Within PBE0, KBaB5O9 (P21/c) (at the r²SCAN equilibrium geometry) is found to have a computed least direct gap of 7.58 eV.
CsCdAuS2 (Cmme) was studied in HSE06, where its computed least direct gap equals 3.50 eV.
Bi2O2Se (I4/mmm) (on the r2SCAN structure) was studied in G0W0 from HSE06, where its computed least direct gap equals 2.32 eV.
Within vdW-DF-cx, scheelite SrWO4 (I41/a) is found to have a computed least direct gap of 4.41 eV.
rubidium tetrachloroaurate(III) (RbAuCl4) (C2/c) (at the r2SCAN+rVV10 geometry) was studied in G0W0 from r2SCAN, plus r2SCAN's shift by spin-orbit coupling, where its computed least direct gap equals 4.32 eV.
alpha-antimony dioxide was studied in vdW-DF-cx, where its computed least direct gap equals 2.12 eV. In the lab, SbO2 (Pna21) shows a band gap of 3.26 eV (powder, UV-vis absorption at room temperature).
CsTmCdTe3 (Cmcm) (on the r2SCAN+rVV10 structure) was studied in G0W0 from PBE (remark: 4f levels left out), where its computed least direct gap equals 2.69 eV. Experimentally, it has a band gap of 2.01 eV (orthorhombic).
hexagonal nickel sulphide was studied in r2SCAN+D3 (remark: D3 may have made this false), where its computed least direct gap equals 0.96 eV.
Within HSEsol, Rb2In2(Te4O10)(TeO3)2 (P-1) is found to have a computed least direct gap of 4.42 eV.
Within r2SCAN0, Cs2ZnGe3Se8 (P212121) is found to have a computed least direct gap of 3.37 eV. As measured, it has a band gap of 2.31 eV (orthorhombic).
orthorhombic perovskite calcium zirconium trioxide was studied in B3LYP, where its computed least direct gap equals 5.93 eV.
Within revPBE, cadmium selenochromite spinel is found to have a computed least direct gap of 0.63 eV. As measured, it has an optical gap of 1.32 eV (spinel, absorption edge).